Simulation summary

At the DFT-PBEsol level, FeCo2Ge2 (space group Pmma) shows an a-axis lattice constant of 4.918 Å, a unit-cell parameter b of 3.765 Å, a c of 6.657 Å, a ρ of 8.595 g cm⁻³, a mean nearest-neighbor separation of 2.387 Å and an average nearest-neighbor distance around Ge (CN = 6) of 2.412 Å.

At the r²SCAN+D3(BJ) level, ordered HfSe1.2Te0.8 (space group No. 8) shows an a-axis lattice constant of 14.70 Å, a unit-cell parameter b of 3.838 Å, a c of 14.88 Å, a ρ of 7.426 g cm⁻³, a mean nearest-neighbor separation of 2.715 Å and an interaxial angle β in the conventional cell of 90.07 degrees.

At the DFT-r2SCAN level, gallium incorporated on the zinc sublattice in Rh2NiZn4 (space group No. 139) (substituted fraction x = 1/16) shows an a-axis lattice constant of 5.745 Å, a c of 6.002 Å, an average distance from the impurity site to the 6 nearest atoms of 2.496 Å and a relative change in volume per atom of 0.094 %.

According to DFT-r2SCAN, rubidium incorporated on the potassium sublattice in KAgCl3 (space group No. 15) (substituted fraction x = 1/6) has an a-axis lattice constant of 15.71 Å, a unit-cell parameter b of 4.322 Å, a c of 9.863 Å, an average distance from the impurity site to the 8 nearest atoms of 3.375 Å and a relative change in volume per atom of 0.924 %.

At the DFT-PBEsol level, lithium incorporated on the nickel sublattice in Fe2NiB2 (space group No. 127) (substituted fraction x = 1/8) shows an a-axis lattice constant of 5.321 Å, a c of 2.894 Å, an average distance from the impurity site to the 4 nearest atoms of 2.157 Å and a relative change in volume per atom of -0.607 %.

According to DFT-r2SCAN, Zr substituting for Nb in Nb3In (space group Pm-3n) (1 in 24) has an a-axis lattice constant of 5.323 Å, an average distance from the impurity site to the 14 nearest atoms of 3.127 Å and a relative change in volume per atom of 0.914 %.

At the DFT-PBEsol level, Cu substituting for Mn (next to 4 Co and 4 Mn) in inverse Heusler Mn2CoGa (space group F-43m) (1 in 16) (remark: doubtful) shows an a-axis lattice constant of 5.675 Å, an average distance from the impurity site to the 8 nearest atoms of 2.471 Å and a relative change in volume per atom of 0.603 %.

At the DFT-HSE06 level, Sr2AsI (space group R-3m) shows an a-axis lattice constant of 4.618 Å, a c of 23.60 Å, a ρ of 4.311 g cm⁻³, a mean nearest-neighbor separation of 3.207 Å and a minimum atomic pair distance r_min of 3.085 Å.

At the DFT-r2SCAN level, zinc incorporated on the cadmium sublattice (site 2 of 6) in ordered CdS0.875Se0.125 (space group No. 25) (substituted fraction x = 1/16) shows an a-axis lattice constant of 4.158 Å, a unit-cell parameter b of 8.319 Å, a c of 11.74 Å, an average distance from the impurity site to the 4 nearest atoms of 2.365 Å and a relative change in volume per atom of -1.617 %.

At the DFT-PBEsol level, yttrium incorporated on the bismuth sublattice in rhombohedral BiAlO3 (substituted fraction x = 1/8) shows an a-axis lattice constant of 5.348 Å, a c of 13.17 Å, an average distance from the impurity site to the 6 nearest atoms of 2.359 Å and a relative change in volume per atom of -1.236 %.

At the DFT-r2SCAN level, B2 YZn (space group Pm-3m) shows an a-axis lattice constant of 3.566 Å. As measured, it has a = 3.577 Å.

According to DFT-r2SCAN, NaNiO2 (space group No. 14) has an a-axis lattice constant of 5.418 Å, a unit-cell parameter b of 3.003 Å, a c of 5.004 Å, a ρ of 4.835 g cm⁻³, a mean nearest-neighbor separation of 1.992 Å and an interaxial angle β in the conventional cell of 106.4 degrees. In the lab, NaNiO2 (monoclinic low-temperature form, C2/m) shows a density of 4.72 g/cm³.

At the DFT-r2SCAN level, boron incorporated on the carbon sublattice in Zr4C2O (space group No. 2) (substituted fraction x = 1/10) shows an a-axis lattice constant of 3.289 Å, a unit-cell parameter b of 5.696 Å, a c of 6.355 Å, an average distance from the impurity site to the 6 nearest atoms of 2.339 Å and a relative change in volume per atom of 0.728 %.

According to DFT-HSE06, cobalt incorporated on the aluminum sublattice in 2H delafossite AgAlO2 (substituted fraction x = 1/8) has an a-axis lattice constant of 2.885 Å, a c of 12.22 Å, an average distance from the impurity site to the 6 nearest atoms of 1.924 Å and a relative change in volume per atom of -0.222 %.

According to DFT-r2SCAN, ScPd2In2 (space group No. 164) has an a-axis lattice constant of 4.587 Å and a c of 5.486 Å.

At the DFT-r2SCAN level, In substituting for Zn (next to 8 Ni) in ZrNi3Zn2 (space group P-3m1) (25% In) shows an a-axis lattice constant of 4.268 Å, an average distance from the impurity site to the 8 nearest atoms of 2.601 Å and a relative change in volume per atom of 4.266 %.